Simulation summary

Task: estimate the r2SCAN meta-GGA result for Ir2AuZn4 (space group Cmmm).
Answer: cell parameter a 5.903 Å, b 8.577 Å and lattice parameter c 4.241 Å

Task: estimate the r2SCAN meta-GGA result for Hf5Sb3 (space group Fmmm, no. 69).
Answer: cell parameter a 10.30 Å, b 10.30 Å and lattice parameter c 13.09 Å

Q: What does DFT (PBEsol) give for BeAg2SiTe4 (space group Fmm2, no. 42)?
A: The cell parameter a is 8.269 Å, the b is 8.273 Å, the lattice parameter c is 12.82 Å, the crystallographic density Dx is 5.779 g cm⁻³, the mean NN distance is 2.552 Å and the average distance from Si to its 4 nearest neighbors is 2.562 Å.

Task: estimate the r2SCAN meta-GGA result for a Sn_Al center in HfRuCoAl (space group F-43m, no. 216) (substituted fraction x = 1/8).
Answer: cell parameter a 6.139 Å, doped-site bond distance d_avg, averaged over the 8 nearest neighbours 2.697 Å and volume change per atom 1.268 %

Task: estimate the DFT (PBEsol) result for As substituting for Ge in BaAu3Ge (space group C2/m) (1 in 6).
Answer: cell parameter a 9.034 Å, b 9.061 Å, lattice parameter c 5.529 Å, doped-site bond distance d_avg, averaged over the 5 nearest neighbours 2.606 Å and volume change per atom -0.189 %

Q: What does DFT (PBEsol) give for LaAgCu2F8 (space group C2)?
A: The cell parameter a is 7.960 Å, the b is 10.29 Å and the lattice parameter c is 5.629 Å.

Q: What does HSE06 hybrid DFT give for V substituting for Al in ZnAl2O4 spinel (space group Fd-3m) (1 in 8)?
A: The cell parameter a is 8.125 Å, the doped-site bond distance d_avg, averaged over the 6 nearest neighbours is 2.002 Å and the volume change per atom is 1.656 %.

Task: estimate the DFT (PBEsol) result for a Ti_Lu center (8-fold site) in Lu5Sn3 (space group P63/mcm, no. 193) (with 10% titanium).
Answer: cell parameter a 8.591 Å, lattice parameter c 6.145 Å, doped-site bond distance d_avg, averaged over the 8 nearest neighbours 3.002 Å and volume change per atom -3.243 %

Q: What does r2SCAN meta-GGA give for a C_B center in Zr3InB (space group Pm-3m, no. 221) (with 25% carbon)?
A: The cell parameter a is 4.634 Å, the doped-site bond distance d_avg, averaged over the 6 nearest neighbours is 2.292 Å and the volume change per atom is -1.469 %.

Q: What does HSE06 hybrid DFT give for KAuSe2 (space group P4/mbm, no. 127)?
A: The cell parameter a is 7.888 Å, the lattice parameter c is 3.691 Å, the crystallographic density Dx is 5.698 g cm⁻³, the mean NN distance is 2.742 Å and the average distance from Se to its 2 nearest neighbors is 2.480 Å.
As measured, it has a = 7.699, c = 3.665 Å (diffraction).

Q: What does r2SCAN meta-GGA give for Ge5Si (space group R32)?
A: The cell parameter a is 6.863 Å and the lattice parameter c is 19.65 Å.

Q: What does r2SCAN+D3(BJ) give for an As_Te center (3-fold site) in rhombohedral Bi2Te3 (substituted fraction x = 1/21)?
A: The cell parameter a is 4.374 Å, the lattice parameter c is 31.22 Å, the doped-site bond distance d_avg, averaged over the 3 nearest neighbours is 2.817 Å and the volume change per atom is -2.112 %.

Task: estimate the DFT (PBEsol) result for LuWO4Cl (space group P-1).
Answer: cell parameter a 6.030 Å, b 6.699 Å and lattice parameter c 6.731 Å
In the lab, it shows a = 5.929, c = 6.844 Å (single crystal, single-crystal X-ray diffraction, on the paper's own axes).

Task: estimate the r2SCAN meta-GGA result for Mg2VNi9 (space group P4/mmm, no. 123).
Answer: cell parameter a 3.571 Å and lattice parameter c 10.73 Å

Task: estimate the r2SCAN meta-GGA result for Ca3ZnO4 (space group Cmmm, no. 65).
Answer: cell parameter a 6.578 Å, b 9.407 Å and lattice parameter c 3.314 Å

Task: estimate the r2SCAN+rVV10 result for NiCO5 (space group P1).
Answer: cell parameter a 3.092 Å, b 4.427 Å, lattice parameter c 5.662 Å, crystallographic density Dx 3.298 g cm⁻³, mean NN distance 1.357 Å and mean interlayer d-spacing 5.557 Å